| compound | symmetry | theory | remark | enthalpy of formation [eV per atom] | lab value |
|---|---|---|---|---|---|
| L12 TiPd3 | - | r²SCAN+rVV10 | - | -0.66 | TiPd3 (P63/mmc): formation enthalpy = -260 kJ/mol |
| CaIrNi | Imma | PET-OMat-S (machine-learned potential) | - | -0.38 | - |
| Ga3AlN3Sb | Pm | DFT-r2SCAN | - | -0.42 | - |
| tetragonal Ba3GeS4 | P4/mmm | DFT-r2SCAN | - | -1.74 | - |
| MnCoAsP7 | Cc | DFT-PBE | - | -0.29 | - |
| tetragonal Ca4Ir4Ga2SiGe | I4mm | MS-B86bl | doubtful: it includes the strain energy of another functional's geometry | -0.63 | - |
| tetragonal Hf2Co2Cu | P4/mbm | DFT-PBEsol | - | -0.26 | - |
| hexagonal CrCo7 | P-6m2 | MACE-MPA-0 (machine-learned potential) | - | 0.04 | - |
| orthorhombic Ti2S2TeSe | Pmc2_1 | rev-vdW-DF2 | - | -1.20 | - |
| YPO4 | P6222 | MACE-MPA-0 (machine-learned potential) | - | -3.00 | - |
| cubic Mo7Ni | Im-3m | PET-OMat-S (machine-learned potential) | - | 0.09 | - |
| cubic TaIr | Pm-3m | rSCAN | doubtful: it includes the strain energy of another functional's geometry | -0.28 | - |